| crystal | symmetry | theory | result | experimental value |
|---|---|---|---|---|
| ScTi2CuB5 | Cmcm | r²SCAN | net magnetic moment μ 0.00 Bohr magnetons per atom | - |
| KI | I4₁/amd, No. 141 | GGA-PBE | net magnetic moment μ 0.00 Bohr magnetons per atom | - |
| half-Heusler LiInSn | F-43m | GGA-PBE | density 5.08 g/cc; ΔE vs. competing phases -1 meV/atom; cohesive energy 2.59 eV per atom; density of states at the Fermi level 0.07 per eV per atom | - |
| Lu₄Os₇Ge₆ | Im-3m, No. 229 | GGA-PBE | net magnetic moment μ 0.00 Bohr magnetons per atom | - |
| Li₂Y₃Mn₂Te₈ | R-3m, No. 166 | GGA-PBE | density 4.82 g/cc; ΔE vs. competing phases 178 meV/atom; cohesive energy 3.68 eV per atom; density of states at the Fermi level 0.30 per eV per atom | - |
| Sr₂NbN₃ | C2/c, No. 15 | r²SCAN | density 4.85 g/cc; ΔE vs. competing phases -203 meV/atom | - |
| AuPS₄ | P4₂/mcm, No. 132 | GGA-PBE | volume per atom 42.0 Å^3/atom | AuPS4 (P-1): volume = 26.50 Å³/atom (diffraction) |
| NaAlSiS₄ | I-4, No. 82 | GGA-PBE | E_form -0.98 eV per atom | - |
| Fe₂Cr₃S₆ | R-3, No. 148 | GGA-PBE | largest atom-resolved magnetic moment 2.86 μ_B; Js 0.14 T; abs(P(EF)) 96 %; ferromagnetic stabilization energy relative to the lowest competing magnetic order -132 meV per magnetic atom | - |
| HfAuGa | F-43m, No. 216 | GGA-PBE | density 11.97 g/cc; ΔE vs. competing phases 28 meV/atom; cohesive energy 4.51 eV per atom | - |
| LiTcO₄ | Cmcm, No. 63 | GGA-PBE | E_form -1.71 eV per atom | - |
| terbium iron garnet (Tb₃Fe₅O₁₂) | - | r2SCAN+U | density 6.58 g/cc; ΔE vs. competing phases -3 meV/atom | density = 6.55 g/cm³ (garnet, X-ray density) |
| Ni₂Fe(CN)₆ | P-31m, No. 162 | r²SCAN | E_form 0.26 eV per atom | - |
| KCo₃O₆ | P-31m, No. 162 | r²SCAN | net magnetic moment μ 0.00 Bohr magnetons per atom | - |
| Tm₆In₂B | Fm-3m, No. 225 | r²SCAN | density 9.07 g/cc; ΔE vs. competing phases -24 meV/atom; density of states at the Fermi level 0.52 per eV per atom | - |
| Cs₂MnSnTe₄ | I-42m, No. 121 | GGA-PBE | volume per atom 40.7 Å^3/atom | Cs2MnSnTe4 (Fddd): volume = 41.67 Å³/atom (diffraction) |